| formula | space group | method | volume [A^3/atom] | measured |
|---|---|---|---|---|
| WCa₂O₅ | C2, No. 5 | r2SCAN | 15 | - |
| L10 PtCo | P4/mmm, No. 123 | r2SCAN | 13 | volume 13.34 Å³/atom (diffraction) |
| SiSn | C2 | r2SCAN | 27 | - |
| Ag₃AsO₄ (trisilver arsenate) | P4̄3n, No. 218 | PBEsol | 14 | volume 14.31 Å³/atom (diffraction) |
| KRbGeI4 | Cmcm | PET-MAD-S 1.6+D3(BJ) (machine-learned potential) | 43 | - |
| LaGaO₃ (lanthanum gallium oxide) | Imma, No. 74 | r2SCAN | 12 | LaGaO3 (Pnma): volume 11.78 Å³/atom (diffraction) |
| Al₃CuCoRh | Amm2, No. 38 | PET-OMat-S (machine-learned potential) | 13 | - |
| PdRuCrNb₅ | Pmm2, No. 25 | PBEsol | 16 | - |
| AlScRb₂F₄Cl₄ | I4/mmm, No. 139 | PET-MAD-S 1.6 (machine-learned potential) | 21 | - |
| Ag₆Rh₂Sc₇Mg | I4mm, No. 107 | PET-MAD-S 1.6 (machine-learned potential) | 19 | - |
| Sn₂GaAu₂ | Cmc2₁, No. 36 | r2SCAN | 24 | - |
| Mg3Au2In | Pmc21 | r2SCAN | 20 | - |